With r²SCAN+D3(BJ), we obtain for SnF2Br2 in No. 65 a calculated Eg (direct) of 1.943 eV.
Calculations on intermetallic Mo2CoAl in No. 216 with PBE yield a volume of 14.1 Å³/atom.
Calculations on Ga3Te (gallium telluride) in No. 225 with PBE yield a DOS near EF (about ±0.2 eV) of 0.534 states/eV per atom.
Calculations on MgZnO2 (magnesium zinc oxide) in No. 5 (uniaxial strain ∥ [010]: -0.75%) with rigid-ion Morse (force field) yield a volume of 11.9 Å³/atom.
With PBE, we obtain for MoReTe4 (molybdenum rhenium telluride) in No. 187 a net magnetization of 0.11 μB per atom.
Calculations on Mg2STe in No. 186 with HSE06 yield a calculated Eg (direct) of 2.377 eV.
With PBEsol, we obtain for Y2Ti2O3S3 in No. 115 (at 7.5 GPa) a cell parameter a of 3.608 Å, a c-axis length of 11.90 Å, a volumetric mass density of 4.477 g cm⁻³, a ⟨dNN⟩ of 2.172 Å, a shortest center-to-vertex distance in the Ti coordination polyhedron of 1.868 Å and a largest Ti–ligand distance in the first coordination shell of 2.313 Å.
Calculations on In4P3As in No. 160 with CHGNet 0.3.0 (machine-learned potential) yield a volume of 27.2 Å³/atom.
With MACE-MPA-0 (machine-learned potential), we obtain for intermetallic TiMoAl4 in No. 22 a volume of 15.8 Å³/atom.
With PBEsol, we obtain for Sc2AlN3 (scandium aluminum nitride) in No. 156 (with the lattice vectors of Ga2AlN3) a ⟨dNN⟩ of 1.899 Å and an average Sc-site bond length (4 nearest neighbors) of 1.966 Å.
With PBEsol, we obtain for HfSi3O8 in No. 42 (at 1.5 GPa) a volume of 20.2 Å³/atom.
Calculations on SiGe3O8 in Immm with MACE-MPA-0 (machine-learned potential) yield a volume of 9.3 Å³/atom.
With PBEsol, we obtain for YZnPO in No. 166 (+0.8% biaxial strain parallel to (10-10)) an out-of-plane strain normal to (10-10) of -0.537 %.
Calculations on rock-salt NaBr in Fm-3m (at 4.5 GPa) with GLLB-SC yield an orientationally averaged effective hole mass (harmonic average) of 1.007 m_0.
Calculations on ZrSiC2 in No. 156 with PET-OMat-S (machine-learned potential) yield a c44 of 9.56 GPa and a Poisson's ratio from the Hill-averaged bulk and shear moduli of 0.379.
Calculations on BeSiN2 in No. 156 with PET-OMat-S (machine-learned potential) yield a volume of 8.6 Å³/atom. When BeSiN2 (Pna21) is measured, the volume is 8.36 Å³/atom (diffraction).
Calculations on NiZnInAs (nickel zinc indium arsenide) in No. 156 with SevenNet-0 (machine-learned potential) yield a bulk modulus K of 82 GPa.
Calculations on Ba2MgCr3O9 (barium magnesium chromium oxide) in No. 42 with PBE+U yield a formation energy per atom of -2.38 eV atom⁻¹.
With LDA, we obtain for NiCo5Pd2 in P3m1 (-3% biaxial strain in the (0001) plane) a DOS near EF (about ±0.2 eV) of 0.978 states/eV per atom, a spin polarization near the Fermi level of -46.81 %, a largest on-site spin moment of 1.637 Bohr magnetons, an E_strained − E_unstrained of 35.68 meV atom⁻¹ and an average in-plane stress (tensile positive) of -17.99 GPa.
With PW91, we obtain for isoferroplatinum (Pt3Fe) (remark: not the ground state) a volume of 15.0 Å³/atom. Experiment gives it a volume of 14.42 Å³/atom (diffraction).
With PBE0, we obtain for CaBaTi2O6 (calcium barium titanium oxide) in No. 123 a calculated Eg (direct) of 4.204 eV.
Calculations on VTa2NbC4 (vanadium tantalum niobium carbide) in No. 25 (uniaxial strain ∥ [100]: -0.75%) with r2SCAN yield a cell parameter a of 3.101 Å, a lattice parameter b of 4.408 Å, a c-axis length of 6.247 Å, a volumetric mass density of 10.77 g cm⁻³, a ⟨dNN⟩ of 2.176 Å and a shortest center-to-vertex distance in the C coordination polyhedron of 2.157 Å.
With r²SCAN+D3(BJ), we obtain for PtSeTe in No. 164 (ordered P-3m1 structure with 25% unlike-atom pairs) a formation energy per atom of -0.40 eV atom⁻¹.
With SCAN, we obtain for W2Si3C5 in No. 119 (remark: doubtful: the average over energy may be far from the value at the Fermi level itself, and can even change the other way) a DOS near EF (about ±0.2 eV) of 0.307 states/eV per atom.
Calculations on MgZn6O7 (magnesium zinc oxide) in No. 12 with PBE0@PBE yield a calculated band-gap energy of 3.77 eV.
With PBEsol, we obtain for intermetallic TiNbCu3 in No. 107 (+1.5% biaxial strain parallel to (001)) a volume of 13.8 Å³/atom.
Calculations on Bi3Sb5 (bismuth antimonide) in No. 160 ([0001]–[11-20] shear strain: +2.25%) with PET-OMat-S+D3(BJ) (machine-learned potential) yield an E_strained − E_unstrained of 1.314 meV atom⁻¹ and a shear stress σs of 0.562 GPa.
Calculations on GaAlAs2 (gallium aluminum arsenide) in No. 156 with AM05 yield a formation energy per atom of -0.36 eV atom⁻¹.
With PET-OMat-S (machine-learned potential), we obtain for intermetallic Cu4Al3 in No. 12 (+1% biaxial strain parallel to (001)) a volume of 13.3 Å³/atom.
With PBE0@PBE, we obtain for MgZn3O4 (magnesium zinc oxide) in No. 156 (-2.4% biaxial strain parallel to (11-20)) a calculated band-gap energy of 3.75 eV. Experiment gives Mg0.25Zn0.75O (alloy, wurtzite, P63mc) a band gap of 3.8 eV (film, 300 K, optical absorption).
With LDA, we obtain for SrMn2SbBi in No. 156 a calculated band-gap energy of 0.00 eV.
With MACE-MPA-0+D3(BJ) (machine-learned potential), we obtain for Li2TaPO6 in No. 148 a volume of 9.0 Å³/atom.